DFT results

Q: What does MACE-MPA-0 (machine-learned potential) give for Al4N2PAs [R3m]?
A: The minimum optical phonon frequency ω_min at the Γ point (imaginary modes negative) is 84.56 cm^-1.

In experiments on Ca3P2O8 (β (whitlockite), R3c), the refractive index is 1.629 (at 589 nm).
Q: What does r2SCAN+D3(BJ)-ATM give for Ca₃P₂O₈ [No. 12]?
A: The minimum optical phonon frequency ω_min at the Γ point (imaginary modes negative) is -44.07 cm^-1, the mean high-frequency relative permittivity is 3.044 and the isotropically averaged refractive index n(λ → ∞) is 1.745.

Experiment gives TiAl2 (Cmmm) a volume of 16.09 Å³/atom (diffraction).
Task: estimate the LDA result for TiAl2 [Cmmm].
Answer: cell volume per atom 15 Å^3/atom

Task: estimate the B3LYP result for InGa₃AlAs₅ [No. 160].
Answer: calculated lowest direct bandgap 0.784 eV

Q: What does r2SCAN+SOC give for BaSr₃Ni₄Si₄ [No. 107] (P = 3 GPa)?
A: The electronic density of states near the Fermi level (within about 0.4 eV) is 0.667 states/eV per atom.

Task: estimate the r2SCAN result for TiTaCu₄ [No. 71].
Answer: electronic density of states near the Fermi level (within about 0.4 eV) 0.398 states/eV per atom and largest normal-mode wavenumber at the simulation cell's Brillouin-zone center 305.9 cm^-1

Task: estimate the r2SCAN result for SrZnOTe [No. 186] (biaxially strained by +1.5% in the (10-10) plane, cell otherwise fixed).
Answer: static dielectric constant 11

Task: estimate the SOGGA result for ScMo₅ [No. 123].
Answer: electronic density of states near the Fermi level (within about 0.4 eV) 0.779 states/eV per atom

Task: estimate the r2SCAN+D4 result for K2Na2SiCN4 [Cm] (remark: doubtful).
Answer: directionally averaged hole effective mass (harmonic mean) 3.960 mₑ

Task: estimate the HSE06 result for YBiV₂O₈ [No. 119] (remark: doubtful: it includes the strain energy of another functional's geometry).
Answer: ΔH_mix relative to BiVO₄ (I41/amd) and YVO₄ (I41/amd) 5.1 meV/atom

Q: What does r2SCAN+D3(BJ)-ATM give for BaBiSbO6 [P312] (on the lattice of BaBiAsO6)?
A: The calculated lowest direct bandgap is 3.043 eV.

Q: What does optPBE-vdW give for In4PAsSb2 [Pmm2] (+0.5% biaxial strain in the (001) plane) (remark: without LO-TO splitting)?
A: The maximum zone-center phonon frequency (no LO-TO splitting) is 262 cm^-1.

Q: What does r2SCAN give for Mo3WO6 [R3]?
A: The ΔH_f is -1.8 eV atom⁻¹.

Task: estimate the HSE06 result for ZnSc₂O [No. 160] (cell parameters taken from MgSc₂O).
Answer: electronic density of states near the Fermi level (within about 0.2 eV) 0.593 states/eV per atom and ⟨v_F⟩ 3.289 10⁵ m/s

Q: What does PBEsol give for Sc₂BN₃ [No. 12]?
A: The cell volume per atom is 10 Å^3/atom.

Task: estimate the PBEsol result for Cu₂Ge₄Sb₅As [No. 8].
Answer: ΔH_f 0.1 eV atom⁻¹

Q: What does optB88-vdW give for SrTiN₂ [No. 122]?
A: The Debye temperature from elastic constants is 319.3 K.

Q: What does HSE06 give for InGa2AlAs4 [P3m1]?
A: The calculated lowest direct bandgap is 1.037 eV.

Q: What does LDA give for Pt₂CuGa [No. 69]?
A: The electronic density of states near the Fermi level (within about 0.4 eV) is 0.253 states/eV per atom.

When Cu2Sn0.5Si0.5S3 (alloy, Cc) is measured, the band gap is 1.4 eV.
Task: estimate the evGW0@r2SCAN result for Cu₄SnSiS₆ [No. 8].
Answer: calculated lowest direct bandgap 0.906 eV

Task: estimate the HSE06 result for LiRuF₆ [No. 149].
Answer: calculated band gap 3.5 eV

Task: estimate the r2SCAN result for Rh₂NiAl [No. 123] (remark: without LO-TO splitting).
Answer: maximum zone-center phonon frequency (no LO-TO splitting) 325 cm^-1

Task: estimate the r2SCAN+D3(BJ) result for MgSi [No. 11].
Answer: cell volume per atom 19 Å^3/atom

Q: What does evGW@r2SCAN give for silicon tetrabromide [No. 121] (P = 4 GPa)?
A: The calculated band gap is 6.9 eV.